Simulation summary

SnTi₂S₃Se₃ (P3m1, #156), lattice fixed to that of Hf₂SnS₃Se₃ by r²SCAN => theoretical smallest direct gap 0.209 eV
barium copper cadmium sulfide Ba₂Cu₂Cd₂S₅ (C2/m, #12), under uniaxial strain of -2% in the [001] direction by GGA-PBEsol => theoretical smallest direct gap 1.190 eV [expt.: unstrained Ba2Cu2Cd2S5 (C2/m): band gap 2.21 eV (UV-vis diffuse reflectance)]
ZnZr2N (R-3m) by GGA-PBEsol => elastic constant C13 89.56 GPa, elastic constant C33 197.6 GPa, elastic constant C44 59.97 GPa, Drude plasma energy (mean over directions) 3.885 eV, Drude plasma energy (in the basal plane) 4.046 eV, Drude plasma energy (along c) 3.541 eV
niobium molybdenum germanide NbMoGe₂ (Imm2, #44) by r2SCAN-L => volume 17.2 Å³ per atom
V₂Au intermetallic (C2/m, #12), under uniaxial strain of -1.6% in the [001] direction by r²SCAN => lowest optical phonon at the zone centre (negative if imaginary) 96.99 cm⁻¹
GaInAsSb (P4mm, #99), (001) plane strained biaxially by -0.75% by optPBE-vdW => density of states within about 0.2 eV of the Fermi level 0.382 states/eV per atom, mean Fermi velocity 7.603 10⁵ m/s, energy relative to the unstrained cell 0.720 meV/atom, mean in-plane stress, positive in tension -0.549 GPa
GaSbAs₂ (R3̄m, #166), lattice fixed to that of GaAlAs₂ by HSE06 => density of states within about 0.2 eV of the Fermi level 0.280 states/eV per atom, mean Fermi velocity 13.76 10⁵ m/s
AcSBr (P4/nmm, #129), under uniaxial strain of +2.4% in the [001] direction by r²SCAN => mean transverse strain -0.479 %
Ga₃InTe₃Se (P3m1, #156), (0001) plane strained biaxially by +0.75% by DSH => theoretical band gap 1.33 eV
MgMnSn intermetallic (P4/nmm, #129) by PET-OMat-S (machine-learned potential) => energy of formation -0.03 eV per atom
lithium gallium scandium oxide Li₂GaScO₄ (I4̄, #82) by HSEsol => bulk modulus 88 GPa
NiGa2Se4 (I-42m) by PET-OMat-S (machine-learned potential) => shear modulus (Hill average) 14.85 GPa, Young's modulus (Hill average) 38.51 GPa, highest zone-centre vibration of the computed cell 247.6 cm⁻¹, Poisson's ratio (Hill average) 0.296, longitudinal speed of sound in a polycrystal 3.190 km/s, transverse speed of sound in a polycrystal 1.717 km/s
BiLiOSe (P4/nmm, #129) by rVV10 => hole mass (harmonic mean over directions) 0.696 m_e, shear modulus (Hill average) 31.33 GPa, Young's modulus (Hill average) 80.61 GPa, elastic constant C11 122.8 GPa, elastic constant C12 50.33 GPa
YNiZn₄ intermetallic (P6̄m2, #187) by SCAN (remark: doubtful: it includes the strain energy of another functional's geometry) => energy of formation -0.40 eV per atom
Pb₃ZnS₃Se (R3m, #160), lattice fixed to that of SnPb₃S₃Se by HISS (remark: doubtful: a control may not isolate what it is meant to, or may not be quite as described) => theoretical band gap 1.31 eV
Mg3Pt2In (P4/mmm) by r2SCAN+SOC => volume 17.7 Å³ per atom
1T-PtS₂, 3 GPa by SCAN+rVV10 => volume 17.1 Å³ per atom [expt.: PtS2 (P-3m1) at ambient pressure: volume 18.26 Å³/atom (diffraction)]
Pt₄Pd₃In intermetallic (I4/mmm, #139) by r²SCAN => density 16.19 g/cm³, mean distance to the nearest neighbour 2.778 Å, lattice constant a 3.939 Å, lattice constant c 16.06 Å, mean distance from the In site to its 12 nearest neighbours 2.817 Å
SnS2 (Pna21) by r²SCAN (remark: without LO-TO splitting) => top optical phonon 373 cm⁻¹ [expt.: SnS2 (P-3m1): highest zone-centre phonon 339 cm⁻¹ (single crystal, room-temperature far-infrared reflectivity)]
ordered ZrTe₀.₂₅Se₀.₇₅ (I4mm, #107) by LDA => density of states within about 0.4 eV of the Fermi level 0.556 states/eV per atom, energy of mixing from ZrTe and ZrSe in the P4/nmm structure 21.16 meV/atom
magnesium cadmium lead antimonide MgCdPb₂Sb₄ (I4̄, #82) by SevenNet-l3i5 (machine-learned potential) => volume 38.6 Å³ per atom
titanium zinc silicide TiZn₂Si (P4/mmm, #123) by HSEsol => elastic constant C13 73.73 GPa, elastic constant C33 239.9 GPa, elastic constant C44 92.95 GPa, Poisson's ratio (Hill average) 0.231, longitudinal speed of sound in a polycrystal 6.363 km/s, transverse speed of sound in a polycrystal 3.765 km/s
Ga₂Ag₂S₃Te (P3m1, #156) by HSE06+D3(BJ) => volume 22.2 Å³ per atom
Nb₂Cu intermetallic (I4/mcm, #140) by r²SCAN => resistivity at 300 K 64.8 μΩ cm
bismuth tantalum selenide BiTaSe₄ (I4₁/a, #88) by HISS+SOC (remark: without LO-TO splitting) => top optical phonon 264 cm⁻¹
Ru₃AlNi₂ intermetallic (P3m1, #156) by HSE06 => energy of formation -0.05 eV per atom
Fr4SeS5 (Cm) by r²SCAN => mean distance from Se to its nearest neighbour 2.230 Å, mean distance from S to its nearest neighbour 2.145 Å
ordered Ta₀.₅Nb₁.₅Se (P4mm, #99), (001) plane strained biaxially by +3% by rVV10 => density of states within about 0.2 eV of the Fermi level 0.604 states/eV per atom, energy relative to the unstrained cell 31.90 meV/atom, mean in-plane stress, positive in tension 8.362 GPa
InGeBi (Cm, #8) by SevenNet-0 (machine-learned potential) (remark: doubtful: it relaxed to a cell whose proportions differ from the given one's by over 8%) => shear modulus (Hill average) 4.00 GPa, Young's modulus (Hill average) 11.59 GPa, Poisson's ratio (Hill average) 0.450, longitudinal speed of sound in a polycrystal 2.348 km/s, transverse speed of sound in a polycrystal 0.706 km/s, elastic Debye temperature 79.47 K
HfTiMoPt (I4/mmm) by GGA-PBEsol => density of states within about 0.4 eV of the Fermi level 0.676 states/eV per atom, shear modulus (Hill average) 61.86 GPa, Young's modulus (Hill average) 167.6 GPa, highest zone-centre vibration of the computed cell 274.6 cm⁻¹, energy of mixing from Hf2MoPt and Ti2MoPt in the P4/mmm structure 28.39 meV/atom, Poisson's ratio (Hill average) 0.354
calcium tin fluoride Ca₃SnF₂ (Cmcm, #63), (001) plane strained biaxially by +1.6% by HSE06 => theoretical smallest direct gap 1.566 eV
AgCuAl₆ intermetallic (Cmmm, #65) by TASK => theoretical band gap 0.00 eV